DFT results

[WC] RuCoNi2Si8 in P2/m, at 2.5 GPa: average volume per atom = 13.3 Å3/atom
[r²SCAN] F6K3Mn in P-1: highest spin magnetic moment among all atomic sites = 3.740 μ_B
[r²SCAN] ordered MoS0.5Se1.5, ultrathin sheet, under an in-plane biaxial strain of -1.6% (remark: doubtful): electron effective mass = 0.62 m₀
[GGA-PBE] tetragonal AsCuMn, under biaxial strain of -3% in the (001) plane: length of lattice vector a = 3.573 Å, unit cell dimension c = 6.556 Å, mass density = 7.673 g cm⁻³, average nearest-neighbor distance = 2.454 Å, d_min(Mn–first shell) = 2.417 Å, longest Mn–X distance (X = first-shell neighbor) = 2.930 Å; vs lab value: AsCuMn (P4/nmm): a = 3.82, c = 6.318 Å (film, X-ray diffraction)
[MACE-MPA-0 (machine-learned potential)] ordered Sc0.5In0.5N in R-3m: average volume per atom = 12.2 Å3/atom
[GGA-PBEsol] Cu2InS4Sc in I-4, under biaxial strain of -0.75% in the (100) plane: average volume per atom = 20.5 Å3/atom
[SevenNet-l3i5 (machine-learned potential)] ordered InGa0.5Al0.5O3 in Cm, under biaxial strain of -2.4% in the (100) plane: E_strained − E_unstrained = 7.862 meV/atom, mean in-plane normal stress in the tension-positive convention = -4.322 GPa
[GGA-PBE] BP2Sb in P-4m2: average volume per atom = 18.3 Å3/atom
[GGA-PBEsol] CdAl3 in P-6m2: Hill shear modulus = 24.22 GPa, Young's modulus (Voigt–Reuss–Hill average) = 65.62 GPa, C11 = 105.8 GPa, C12 = 60.44 GPa, C13 = 59.94 GPa, C33 = 103.6 GPa
[optB88-vdW] rock-salt SSn in Fm-3m: incompressibility = 52 GPa; vs lab value: SSn (Pnma): bulk modulus = 38.68 GPa (polycrystal, 97% dense, ultrasonic speeds)
[r2SCAN+rVV10] ordered SnS0.6Se1.4 in Cm: theoretical direct band gap = 0.915 eV
[GGA-PBE] MnS in P63/mmc, strained +2.25% in shear between [1-100] and [0001]: electronic DOS g(E_F) = 0.022 states/eV per atom, highest spin magnetic moment among all atomic sites = 3.882 μ_B, E_strained − E_unstrained = 0.822 meV/atom, shear stress = 0.727 GPa; vs lab value: unstrained MnS (α, Fm-3m): ordered moment = 5 μB (for Mn, low temperature, neutron diffraction)
[LDA] zinc-blende SiGe in F-43m (remark: doubtful): mass density = 4.033 g cm⁻³, average nearest-neighbor distance = 2.379 Å, length of lattice vector a = 5.495 Å, mean distance d_avg of the 4 nearest atoms from the Ge site = 2.379 Å
[PET-OMat-S (machine-learned potential)] NaCl-type SZr (remark: without LO-TO splitting): ω_max(Γ) = 208 cm-1
[PET-OMat-S (machine-learned potential)] CrN2Ta in P3m1: Hill shear modulus = 43.65 GPa, Young's modulus (Voigt–Reuss–Hill average) = 122.0 GPa, C11 = 267.9 GPa, C12 = 174.4 GPa, C13 = 150.2 GPa, C33 = 312.6 GPa
[SevenNet-0+D3(BJ) (machine-learned potential)] SSe5Sn3 in P3m1, under biaxial strain of -1% in the (0001) plane: E_strained − E_unstrained = 1.589 meV/atom, mean in-plane normal stress in the tension-positive convention = -1.053 GPa
[PET-OMAD-S (machine-learned potential)] PbSi3C4 in Amm2, Pm order: total energy with respect to the Amm2-ordered phase = 0.000 meV/atom
[GGA-PBEsol] In5P4Sb in I-4m2, +1% uniaxial strain along [100]: E_strained − E_unstrained = 0.632 meV/atom, uniaxial stress (tension positive) = 0.764 GPa
[PBEsol+D3] H4Mg3O5 in P-3m1, +2.4% uniaxial strain parallel to [1-100]: electron effective mass = 0.41 m₀
[PBE+U] Tl5VO5 in C2/m: formation energy per atom = -1.29 eV atom⁻¹
[GGA-PBE] NiO4Pt, ultrathin sheet: theoretical direct band gap = 0.574 eV
[GGA-PBEsol] Pd3Sc in Pm-3m, at the lattice parameters of ScAl3: density of states within about 0.2 eV of the Fermi energy = 0.668 states/eV per atom, Fermi velocity averaged over the Fermi surface = 3.574 10⁵ m/s, Hill shear modulus = 49.43 GPa, Young's modulus (Voigt–Reuss–Hill average) = 127.5 GPa, C11 = 145.4 GPa, C12 = 78.54 GPa
[GGA-PBEsol] SbNbSe4 in Cmmm: average volume per atom = 26.2 Å3/atom
[GGA-PBEsol] wurtzite AlP in P63mc, strained +2.25% in shear between [11-20] and [0001]: average nearest-neighbor distance = 2.362 Å, d_min(P–first shell) = 2.362 Å, longest P–X distance (X = first-shell neighbor) = 2.376 Å